formula	space group	functional	remark	volume [Å³ per atom]	expt.
BiKO₂	C2/c	DFT (LDA)	doubtful: it relaxed to a cell whose proportions differ from the given one's by over 8%	17	volume 18.92 Å³/atom (diffraction)
CrMoN₄W₂	P6̄2m	DFT-r2SCAN	doubtful	10	-